First-principles data

We ran DFT-PBEsol on YGaN2 [P3m1] and found that its mass density is 5.302 g/cm³, its average nearest-neighbor distance ⟨dNN⟩ is 2.020 Å, its unit-cell parameter a is 3.519 Å, its c-axis lattice parameter is 5.450 Å and its ⟨dNN⟩ (Ga site, 4-fold coordination) is 2.049 Å. We ran DFT-PBEsol on ScNi2Ga [Fm-3m, #225] and found that its elastic modulus C44 is 74.88 GPa, its ν_VRH is 0.337, its longitudinal sound velocity vl (polycrystalline) is 5.509 km s⁻¹, its transverse sound velocity vt of the polycrystalline aggregate is 2.733 km s⁻¹ and its θD from elastic constants is 386.1 K. When zincblende zinc telluride is calculated with DFT (LDA), the atomic volume is 27.1 Å³/atom. In the lab, it shows a volume of 28.08 Å³/atom (diffraction). We ran DFT-PBEsol on A15 Nb3Ga (lattice fixed to that of Nb3Sn) and found that its near-Fermi-level density of states (DOS, window half-width ≈ 0.2 eV) is 1.607 states/eV per atom. When antifluorite lithium sulfide (+1.5% equibiaxial strain in (110)) is calculated with DFT-PBEsol, the longitudinal sound velocity vl (polycrystalline) is 7.042 km s⁻¹, the transverse sound velocity vt of the polycrystalline aggregate is 4.432 km s⁻¹ and the θD from elastic constants is 584.0 K. We ran Stillinger-Weber (force field) on cadmium sulfide [Cmc21, #36] and found that its atomic volume is 24.8 Å³/atom. As measured, CdS (F-43m) has a volume of 24.81 Å³/atom (diffraction). When hexagonal tungsten carbide [P-6m2, #187] is calculated with DFT-r2SCAN, the atomic volume is 10.4 Å³/atom. Measurements on it find a volume of 10.38 Å³/atom (300 K, diffraction). When Cs2GeCl6 [Fm-3m] is calculated with HSE06@PBE, the calculated minimum vertical band gap is 3.511 eV.